{"formula": "KAlZr2O6", "sg": "Amm2", "xc": "GGA-PBE", "V/N [Å3/atom]": 19}
{"formula": "SnC", "sg": "P3m1", "xc": "HSE06@PBE", "calculated minimum direct band gap [eV]": 1.432}
{"formula": "GaSc5N6", "sg": "#38", "case": "-1% equibiaxial strain in (001)", "xc": "r²SCAN", "effective mass of electrons [mₑ]": 0.52}
{"formula": "ScAgC2", "sg": "#129", "case": "at 6 GPa", "xc": "GGA-PBE", "calculated E_gap [eV]": 0.0}
{"formula": "CrGaO3", "sg": "#155", "case": "+2.25% equibiaxial strain in (0001)", "xc": "GGA-PBEsol", "perpendicular strain ε⊥ along the (0001) normal [%]": -2.244}
{"formula": "CdSnO2", "sg": "#129", "xc": "HSE", "calculated E_gap [eV]": 1.6}
{"formula": "ZrAl", "sg": "#123", "xc": "r²SCAN", "density of states N(E) averaged over approximately EF ± 0.2 eV [states/eV per atom]": 0.679, "average band velocity magnitude at EF [10⁵ m/s]": 5.262}
{"formula": "Cs2GeCl6", "sg": "#225", "case": "-0.75% equibiaxial strain in (001)", "xc": "PET-MAD-S 1.6 (machine-learned potential)", "V/N [Å3/atom]": 30, "measured": "unstrained Cs2GeCl6 (Fm-3m): volume 29.56 Å³/atom (diffraction)"}
{"formula": "TaNbCN", "sg": "P3m1", "case": "-2.4% biaxial strain in the (0001) plane", "xc": "PET-MAD-S 1.6 (machine-learned potential)", "strain energy [meV/atom]": 25.11, "average in-plane normal stress (+ tensile, − compressive) [GPa]": -16.65}
{"formula": "Cu2ZnSnO4", "sg": "#99", "case": "at 3 GPa", "xc": "revPBE+D3(BJ)", "density of states N(E) averaged over approximately EF ± 0.2 eV [states/eV per atom]": 0.264}
{"formula": "alpha-SnO", "sg": "#129", "case": "+0.5% equibiaxial strain in (001)", "xc": "PBE+D3(BJ)", "strain energy [meV/atom]": 0.448, "average in-plane normal stress (+ tensile, − compressive) [GPa]": 0.820}
{"formula": "KLaO2", "sg": "#166", "case": "ε_biax = +3.6% in the (10-10) plane, all other strains zero", "xc": "GGA-PBE", "strain energy [meV/atom]": 21.33, "average in-plane normal stress (+ tensile, − compressive) [GPa]": 4.601}
{"formula": "Sb2SSeTe", "sg": "#160", "case": "ε_biax = -2.25% in the (0001) plane, all other strains zero", "xc": "PBE+D3(BJ)", "average distance from each atom to its closest neighbor [Å]": 2.842, "shortest Te–neighbor distance in the first coordination shell [Å]": 2.927, "longest Te bond length in the first coordination shell [Å]": 2.927}
{"formula": "ordered HgSe0.25Te0.75", "sg": "#121", "xc": "Stillinger-Weber (force field)", "modulus of rigidity (Hill average) [GPa]": 15.29, "aggregate Young's modulus Y (VRH) [GPa]": 41.15, "c11 [GPa]": 59.70, "c12 [GPa]": 36.79, "c13 [GPa]": 36.83, "c33 [GPa]": 59.52}
{"formula": "AuMnS2", "sg": "#166", "xc": "DFT-LDA", "calculated E_gap [eV]": 0.0}
{"formula": "Mo3ReS5Se3", "sg": "#156", "xc": "PBE+D3(BJ)", "total magnetic moment per atom [μB per atom]": 0.0}
{"formula": "Li5NbO5", "sg": "#12", "xc": "GGA-PBE", "remark": "doubtful: it includes the strain energy of another functional's geometry", "formation energy from the elements [eV per atom]": -2.3}
{"formula": "InCrO3", "sg": "#161", "case": "+2% equibiaxial strain in (11-20)", "xc": "GGA-PBE", "V/N [Å3/atom]": 12}
{"formula": "MgZn2O3", "sg": "#36", "xc": "GGA-PBE", "lattice constant a [Å]": 3.297, "lattice parameter b [Å]": 17.04, "lattice parameter c [Å]": 5.264, "density ρ [g/cc]": 4.561, "average distance from each atom to its closest neighbor [Å]": 1.993, "shortest Mg–neighbor distance in the first coordination shell [Å]": 1.986}
{"formula": "cubic PbZrO3", "sg": "Pm-3m", "xc": "GGA-PBE", "V/N [Å3/atom]": 15, "measured": "PbZrO3 (Pbam): volume 14.27 Å³/atom (100 K, diffraction)"}
{"formula": "ordered Hf0.5Zr0.5Se2", "sg": "#125", "xc": "DFT-LDA", "remark": "doubtful: the gap is so narrow that the bands may be inverted", "effective mass of electrons [mₑ]": 0.52}
{"formula": "wurtzite ZnSe", "sg": "#186", "case": "-2% equibiaxial strain in (0001)", "xc": "PET-MAD-S 1.6 (machine-learned potential)", "strain energy [meV/atom]": 7.340, "average in-plane normal stress (+ tensile, − compressive) [GPa]": -2.667}
{"formula": "TaCrC2", "sg": "#123", "case": "fixed TaMoC2 cell", "xc": "GGA-PBE", "density of states N(E) averaged over approximately EF ± 0.2 eV [states/eV per atom]": 0.450, "average band velocity magnitude at EF [10⁵ m/s]": 3.585, "spin polarisation of the electronic states near the Fermi level [%]": 41.15, "largest local spin magnetic moment μ_spin [Bohr magnetons]": 2.111}
{"formula": "ordered Mg0.5Zn0.5S0.5Se0.5", "sg": "#160", "xc": "vdW-DF-cx", "V/N [Å3/atom]": 23}